r²SCAN+U run on LiMoP2O7 (space group #5) finished: average volume per atom = 11.3 Å3/atom [experiment: LiMoP2O7 (P21): volume 12.40 Å³/atom (diffraction)]
r²SCAN run on URuGa (space group #189) finished: density = 12.36 g/cm3, energy above the lowest-energy combination of other phases = -26 meV/atom, cohesive energy = 5.32 eV atom⁻¹, DOS at the Fermi level = 0.94 per eV per atom
r²SCAN run on Na5InSe4 (space group #15) finished: density = 3.21 g/cm3, cohesive energy = 2.95 eV atom⁻¹
PBEsol+DMFT at 600 K with a fixed double counting run on TaMnGe (space group P-62m), double counting: fixed, kelvin: 600 finished: DMFT magnetic-ion character of the band-edge states (lesser of the two edge values, 0 if there is no gap or a broad band defines it) = 0.0 %, mean persistent Mn moment (DMFT) = 1.8 μ_B
r²SCAN run on Nb3MoBe2B2 (space group #25) finished: average volume per atom = 11.9 Å3/atom
r²SCAN run on LaPdO3 (space group #167) finished: density = 7.58 g/cm3, energy above the lowest-energy combination of other phases = 62 meV/atom, cohesive energy = 5.44 eV atom⁻¹, DOS at the Fermi level = 0.30 per eV per atom
G0W0@r²SCAN (with r²SCAN's spin-orbit coupling added) run on NaLuO2 (space group #227) finished: calculated G0W0+SOC direct band gap = 6.23 eV, calculated Eg,dir − Eg (G0W0+SOC) = 0.00 eV
TASK run on Li2ZnF4 (space group #74) finished: calculated Eg,dir^TASK − Eg,fund^TASK = 0.00 eV
PBEsol run on GdFeSi (space group #129) finished: PBEsol band gap excluding f states (at the Hubbard-I valence) = 0.0 eV
an optimally tuned hybrid (PBE-based) run on Na2C2O4 (space group P-1) finished: min. direct gap minus Eg (optimally tuned hybrid DFT) = 0.26 eV, tuned short-range Fock exchange fraction α = 36.8 %, spread of the Wannier function used for tuning = 1.48 Å²
GLLB-SC run on LiBeN (space group P21/c) finished: calculated GLLB-SC direct–fundamental gap difference = 0.15 eV
r²SCAN+rVV10 run on KBaAu2Sb2 (space group P-3m1) finished: average volume per atom = 31.1 Å3/atom
r²SCAN run on Mg2ZrSe4 (space group Cmmm) finished: average volume per atom = 23.5 Å3/atom
HSE06 run on Sr2Bi2O5 (space group #11) finished: ΔEf = -1.95 eV atom⁻¹
r²SCAN+U run on Li3V3O8 (space group #166) finished: ΔEf = -2.38 eV atom⁻¹
HSE06 run on spinel MgRh2O4 (space group Fd-3m) finished: calculated energy band gap = 3.12 eV
r²SCAN+rVV10 run on AlSn2PO6 (space group #163) finished: average volume per atom = 13.3 Å3/atom
PBE run on BaAl2Ge2 (001) (space group #139) finished: surface energy per unit area = 0.43 J/m²
r²SCAN+rVV10 run on HgIBr (space group #26) finished: density = 6.29 g/cm3, cohesive energy = 1.66 eV atom⁻¹
r²SCAN run on Sr6ThO8 (space group Fm-3m) finished: average volume per atom = 18.5 Å3/atom
r²SCAN+U run on Rb2NiFeO4 (space group #82) finished: ΔEf = -1.48 eV atom⁻¹
r²SCAN+U run on Li5Mn3F12 (space group #2) finished: ΔEf = -3.01 eV atom⁻¹
r²SCAN+U run on RaBaFeWO6 (space group #66) finished: maximum atomic magnetic moment μ_max = 3.46 μ_B, saturation magnetic polarisation Js = 0.00 T, energy by which FM order is favored over the best competing order = -5.1 meV per magnetic atom
PBE run on PbIBr (space group #62) finished: average volume per atom = 46.4 Å3/atom